With HSE06, we obtain for RbNpSn2Br8 (P2/m) a calculated E_g (direct) of 2.84 eV. With HSE06, we obtain for Cr3Mn3Te2O16 (No. 1) a calculated E_g (direct) of 1.68 eV. Calculations on potassium sulfide (KS3) (No. 14) with r2SCAN+rVV10 yield a calculated E_g (direct) of 2.01 eV. With HSE06, we obtain for potassium platinum oxide (K2PtO3) (No. 193) a calculated E_g (direct) of 3.77 eV, a calculated band gap with SOC of 3.52 eV and a calculated minimum direct band gap with spin-orbit coupling of 3.56 eV. With HSE06, we obtain for lithium uranium nitride (Li3UN3) (No. 221) a calculated E_g (direct) of 1.01 eV, a calculated band gap with SOC of 1.00 eV and a calculated minimum direct band gap with spin-orbit coupling of 1.00 eV. With r2SCAN, we obtain for Pr2Te4O11 (No. 15) (remark: 4f levels left out) a calculated E_g (direct) of 4.04 eV, a calculated band gap with SOC of 3.81 eV and a calculated minimum direct band gap with spin-orbit coupling of 4.01 eV. With HSE06, we obtain for yttrium silver neptunium oxide (Y2AgNpO8) (No. 12) (remark: Its Ag is formally divalent, but has no moment here. Opposed spins weren't tried, and may lie lower and have a far wider gap, so this state and its values may be false) a calculated E_g (direct) of 2.25 eV, a calculated band gap with SOC of 2.19 eV and a calculated minimum direct band gap with spin-orbit coupling of 2.24 eV. Calculations on NaSn2As3O12 (No. 167) with r2SCAN yield a calculated E_g (direct) of 2.92 eV and a calculated band gap with SOC of 2.92 eV. With HSE06, we obtain for Ag2ZnC2O6 (No. 12) a calculated E_g (direct) of 3.55 eV and a calculated band gap with SOC of 3.10 eV. With HSE06, we obtain for plutonium vanadium oxide (PuVO5) (No. 15) a calculated E_g (direct) of 2.44 eV. With HSE06, we obtain for LaCeH2Br4 (P-6m2) a calculated E_g (direct) of 4.20 eV. Calculations on C4H14Cl4N2Pd (No. 14) with r2SCAN+rVV10 yield a calculated E_g (direct) of 1.65 eV. Calculations on CdAg2SiS4 (No. 121) with HSE06 yield a calculated E_g (direct) of 2.25 eV and a calculated band gap with SOC of 2.09 eV. When CdAg2SiS4 (Pmn21) is measured, the band gap is 2.56 eV (powder, diffuse reflectance). With HSE06, we obtain for La3FeSiS7 (P63) a calculated E_g (direct) of 0.97 eV. Calculations on calcium protactinium chloride (CaPaCl6) (No. 148) with HSE06 yield a calculated E_g (direct) of 3.35 eV. Calculations on FrIF2 (No. 166) with HSE06 yield a calculated E_g (direct) of 3.97 eV, a calculated band gap with SOC of 3.64 eV and a calculated minimum direct band gap with spin-orbit coupling of 3.67 eV. With r2SCAN, we obtain for NaTaF6 (Fm-3m) a calculated E_g (direct) of 7.15 eV and a calculated band gap with SOC of 6.99 eV. Calculations on low-temperature argyrodite Li6AsS5I with HSE06 yield a calculated E_g (direct) of 2.46 eV, a calculated band gap with SOC of 2.34 eV and a calculated minimum direct band gap with spin-orbit coupling of 2.34 eV. Calculations on niobium cobalt aluminum antimonide (Nb2Co2AlSb) (No. 122) with HSE06 yield a calculated E_g (direct) of 1.21 eV, a calculated band gap with SOC of 1.17 eV and a calculated minimum direct band gap with spin-orbit coupling of 1.18 eV. Calculations on calcium zirconium vanadium oxide (CaZrV2O7) (No. 5) with HSE06 yield a calculated E_g (direct) of 2.51 eV. With HSE06, we obtain for Ti2Sr3O5F4 (No. 139) a calculated E_g (direct) of 3.79 eV and a calculated band gap with SOC of 3.09 eV. In the lab, it shows a band gap of 3.51 eV (powder, 295 K, diffuse reflectance). With HSE06, we obtain for Ag5GeO4 (P21/c) a calculated E_g (direct) of 1.86 eV and a calculated band gap with SOC of 1.67 eV. With HSE06, we obtain for calcium copper rhodium oxide (Ca3CuRhO6) (No. 15) a calculated E_g (direct) of 1.61 eV. Calculations on 2H-MoSe2 with GW (G0W0 from r2SCAN) yield a calculated E_g (direct) of 1.81 eV, a quasiparticle residue at the top of the valence band of 0.74, a quasiparticle weight at the conduction band minimum of 0.75, a calculated band gap with SOC of 1.34 eV and a calculated minimum direct band gap with spin-orbit coupling of 1.70 eV. When it is measured, the smallest direct gap is 1.54 eV (spectroscopic ellipsometry) and the band gap is 1.1 eV (2H, indirect, bulk).